Simulation summary

According to PBEsol, GaAl3As4 (gallium aluminum arsenide) (P-4m2, no. 115) has a directionally averaged hole effective mass (harmonic mean) of 0.195 m₀, a VRH shear modulus G of 40.27 GPa, a modulus of elasticity (Hill average) of 101.8 GPa, a second-order elastic constant C11 of 133.3 GPa and a second-order elastic constant C12 of 28.44 GPa.
At the HSE06 level, CaAl2Si2-type BaCd2As2 (P-3m1) shows a calculated energy gap of 1.1 eV. In the lab, it shows a band gap of 0.73 eV (powder, photoluminescence).
At the PET-OMAD-S (machine-learned potential) level, CdAgSb (cadmium silver antimonide) (F-43m, no. 216) shows a longitudinal acoustic velocity (polycrystalline average) of 3.085 km/s, a polycrystalline transverse sound velocity of 0.934 km/s and a Debye temperature ΘD from the average sound velocity of 110.8 K.
At the PBE level, antifluorite Na2Te (uniaxial strain ∥ [001]: -2%) shows a strain energy per atom of 1.324 meV atom⁻¹ and a σ_uniaxial (tensile > 0) of -0.540 GPa.
According to LAK, BaBe2N2 (barium beryllium nitride) (I4/mcm, no. 140) has a calculated direct gap Eg,dir of 1.775 eV.
According to HSE06, antiperovskite Ca3PbO has a calculated energy gap of 0.4 eV.
At the MACE-MPA-0 (machine-learned potential) level, cubic V3Si shows a formation energy of -0.5 eV atom⁻¹. Experiment gives V3Si (Pm-3n) a formation enthalpy of -150.62 kJ/mol (298 K).
At the r2SCAN level, NbIr intermetallic (Pmma, no. 51) (with the lattice vectors of WIr) (remark: doubtful) shows a mean magnitude of the group velocity on the Fermi surface of 4.710 10⁵ m/s.